Computed values

crystal	space group	system	theory	remark	result	experiment
Al3InSb2Bi2	Fmm2	-	LDA	doubtful: it includes the strain energy of another functional's geometry	In2SbBi–Al2SbBi mixing energy (P-4m2 endmembers as reference) 2.456 meV per atom	-
Rb4RhO4	C2/m	-	r²SCAN	-	formation enthalpy -1.28 eV/atom	-
SnGeSi6	Pm	-	r²SCAN+SOC	-	SnSi3–GeSi3 mixing energy (P2/m endmembers as reference) 3.169 meV per atom	-
AlV3O6	R3	-	MACE-MPA-0 (machine-learned potential)	not the ground state	volume 10.1 Å³ per atom	-
BaSrPdAg	Amm2	under biaxial strain of -1% in the (001) plane	r²SCAN	-	largest Sr–ligand distance in the first coordination shell 3.583 Å; out-of-plane strain ε⊥ for the (001) orientation 1.020 %	-
ZnCu2	Fd-3m	-	MS2	-	D(E) averaged from about 0.2 eV below to about 0.2 eV above EF 0.376 states/eV per atom	-
Sn2SiGe3	Cm	-	HSE06	-	computed minimum direct band gap 0.388 eV; Voigt–Reuss–Hill shear modulus 44.48 GPa; VRH-averaged elastic modulus E 108.2 GPa; Poisson's ratio from the Hill-averaged bulk and shear moduli 0.216; theoretical Vickers hardness (Hv, empirical model) 6.716 GPa; speed of sound (longitudinal, polycrystalline) 4.893 km/s	-
Li2GaBTe4	I-4	-	PBEsol	-	volume 26.1 Å³ per atom	-
CdBiO2I	I4mm	-	DD-r²SCANH	-	computed VBM–CBM gap 2.92 eV	CdBiO2I (alloy, I4/mmm): band gap = 2.52 eV (nanostructure, optical absorption edge)
Cs5HBr3F	Cm	-	WC	doubtful: it includes the strain energy of another functional's geometry	formation enthalpy -1.67 eV/atom	-
Ba2AlNbO6	Fm-3m	-	DD-RSH-CAM	-	computed VBM–CBM gap 5.68 eV	-
SrCa3Ga2	P4mm	-	HSE06	doubtful	D(E) averaged from about 0.2 eV below to about 0.2 eV above EF 0.597 states/eV per atom	-
Ti3C2Si	P63/mmc	-	r²SCAN	-	intrinsic resistivity at 300 K 19.0 uOhm cm	resistivity = 22.2 μΩ cm (312 MAX phase, ceramic, 298 K)
RbAuSeSO8	P1	-	mBEEF	-	orientationally averaged effective hole mass (harmonic average) 2.953 m0	-
MgP2O6	C2/m	-	HISS+SOC	-	frequency of the lowest Γ-point optical mode (negative values denote imaginary frequencies) -306.2 cm⁻¹	-
InB3N4	P-43m	-	PET-OMat-S (machine-learned potential)	-	formation enthalpy -0.22 eV/atom	-
SrAu2MgGe	Imm2	-	LDA	-	D(E) averaged from about 0.2 eV below to about 0.2 eV above EF 0.469 states/eV per atom	-
HfTiPd	P4/nmm	in the HfTiCu lattice	r²SCAN	without LO-TO splitting	highest-frequency Γ mode without LO–TO splitting 313 cm⁻¹	-
Ti3Mo2	R-3m	under biaxial strain of +1% in the (0001) plane	PBEsol	-	frequency of the lowest Γ-point optical mode (negative values denote imaginary frequencies) 153.4 cm⁻¹	-
Sc2Ru3Ni	R-3m	-	LAK	-	D(E) averaged from about 0.2 eV below to about 0.2 eV above EF 0.560 states/eV per atom	-
SrMgAl4	P6/mmm	under uniaxial strain of -2% in the [11-20] direction	rVV10	doubtful: the k-mesh, or the interpolation on it, may be too coarse	volume 22.5 Å³ per atom	-
LaMg3	P63/mmc	-	mBEEF	-	D(E) averaged from about 0.2 eV below to about 0.2 eV above EF 0.935 states/eV per atom	-
Al5P3As2	C2	on the lattice of Ga5P3As2	PBEsol	-	frequency of the lowest Γ-point optical mode (negative values denote imaginary frequencies) 121.7 cm⁻¹; average high-frequency dielectric constant 8.752; isotropically averaged refractive index n(λ → ∞) 2.958	-
AlNbO4	Pnc2	-	r²SCAN	-	frequency of the lowest Γ-point optical mode (negative values denote imaginary frequencies) 147.7 cm⁻¹	-